crystal & space group & case & method & remark & result & experiment \\
\hline
VTiLiO₄ & P4₃22, #95 & - & r2SCAN+U & - & G 73 GPa; modulus of elasticity 185 GPa & - \\
Co₆Fe₅Mn & Immm, #71 & - & r2SCAN meta-GGA & - & calculated Eg 0.00 eV & - \\
Sr₂BaSb₂O₈ & R3̄m, #166 & - & r2SCAN meta-GGA & - & average volume per atom 16.2 A^3/atom & - \\
PbCaTe₂ & P4/mmm, #123 & - & r2SCAN+rVV10 & - & mass density 6.27 g/cc; E_hull (compound itself excluded from the hull) 8 meV per atom; atomisation energy per atom 3.78 eV per atom & - \\
Nb₂SrO₆ & C2/c, #15 & (311̄)-oriented surface & r2SCAN meta-GGA & - & surface energy γ 0.72 J/m2 & - \\
Sn₂Ir & Fm3̄m, #225 & - & r2SCAN meta-GGA & - & E_f -0.30 eV per atom & - \\
Co₂N & Pnnm, #58 & - & r2SCAN meta-GGA & - & net magnetic moment μ 0.00 μB per atom & - \\
BiBaKO₄ & I4mm, #107 & - & AFQMC on the volume (against r2SCAN) & - & ΔV/V (AFQMC − DFT) -0.8 % & - \\
MoTi₂C₂ & C2/m, #12 & (201̄)-oriented surface & r2SCAN meta-GGA & - & work function φ 3.96 eV & - \\
CaNaP & F4̄3m, #216 & (211)-oriented surface & r2SCAN meta-GGA & - & surface energy γ 0.82 J/m2 & - \\
K2Na4Zn2O5 & P42/mnm & element: K & r2SCAN+rVV10, harmonic & - & r2SCAN-calculated lowest optical vibrational frequency at Γ (minus sign for imaginary modes) -32 cm⁻¹; r2SCAN maximum zone-center phonon frequency without the nonanalytic correction 720 cm⁻¹; lowest r2SCAN vibrational frequency among modes that double the unit cell (negative for an imaginary mode) -29 cm⁻¹; largest imaginary phonon frequency (r2SCAN, given as negative, 0 if none) -32 cm⁻¹; upper limit of the r2SCAN phonon spectrum 729 cm⁻¹ & - \\
V₄Mn₅O₁₂ & C2/c, #15 & - & r2SCAN+U & - & net magnetic moment μ 0.14 μB per atom & - \\
OsWTa₂ & Fm3̄m, #225 & (110)-oriented surface & r2SCAN meta-GGA & - & work function φ 4.80 eV & - \\
TaAlO₄ & Pbcn, #60 & - & G0W0 with the Bethe-Salpeter equation (from r2SCAN) & - & lowest direct exciton energy (G0W0+BSE) 5.10 eV; calculated Eb of the optical-gap exciton 0.54 eV & - \\
Co2InGe & Fm-3m & - & r2SCAN meta-GGA & - & calculated Eg 0.00 eV & - \\
Na3Ni2SbO6 & C2/m & - & r2SCAN+U & - & incompressibility 119 GPa & - \\
normal spinel Al₂MgO₄ & - & - & r2SCAN+rVV10 & - & G 107 GPa; modulus of elasticity 272 GPa & shear modulus = 106 GPa (294 K, impulse excitation of vibration), Young's modulus = 272 GPa (spinel, 293 K) \\
Ni₄ThDy & F4̄3m, #216 & - & r2SCAN meta-GGA & 4f moments left out & net magnetic moment μ 0.00 μB per atom & - \\
V₂SrH₆ & P6/mmm, #191 & - & r2SCAN meta-GGA & - & calculated smallest valence-to-conduction band separation at the same k-point 1.02 eV & - \\
NiMg₂H₄ & Imm2, #44 & - & r2SCAN meta-GGA & the crystal is unstable & energy cost of H₂ loss 0.72 eV per molecule & - \\
ZnCd₃Se₄ & P4̄3m, #215 & - & r2SCAN+rVV10 & - & G 17 GPa; modulus of elasticity 47 GPa & - \\
Fe₉O₁₀ & P1̄, #2 & - & PBEsol+DMFT at 600 K & - & proportion of states on the magnetic ions at that gap's poorer edge 85 % & - \\
SnO₂ & I4̄2d, #122 & - & r2SCAN meta-GGA & - & E_f -1.40 eV per atom & SnO2 (tetragonal, P42/mnm): formation enthalpy = -580.7 kJ/mol (298 K) \\
wolframite InTaO4 & P2/c & (11-1) surface & r2SCAN meta-GGA & - & surface energy γ 1.07 J/m2 & - \\
Ga₂Mn₅Si & I4/mmm, #139 & - & r2SCAN meta-GGA & - & E_f -0.21 eV per atom & - \\
GaHf₂N & P6₃/mmc, #194 & - & r2SCAN meta-GGA & - & calculated Eg 0.00 eV & - \\
ZnTeO₄ & F4̄3m, #216 & - & r2SCAN meta-GGA & - & average volume per atom 26.0 A^3/atom & - \\
ScNi4As2 & P42/mnm & (201) surface, no spin & r2SCAN meta-GGA & - & work function φ 4.45 eV & - \\
InRh₂Si & Pnma, #62 & - & r2SCAN meta-GGA & - & calculated Eg 0.00 eV & - \\
V₃Zr₃C & Fd3̄m, #227 & - & r2SCAN meta-GGA & - & elongation at peak tensile stress 28 %; theoretical tensile strength σ_max in the cubic [001] direction 27.3 GPa & - \\
Mn₂Ge & P6₃/mmc, #194 & - & r2SCAN meta-GGA & - & mass density 6.83 g/cc; E_hull (compound itself excluded from the hull) 41 meV per atom; atomisation energy per atom 3.59 eV per atom; Fermi-level density of states 0.52 per eV per atom & - \\
MgCuAs & F-43m & - & r2SCAN meta-GGA & - & net magnetic moment μ 0.00 μB per atom & - \\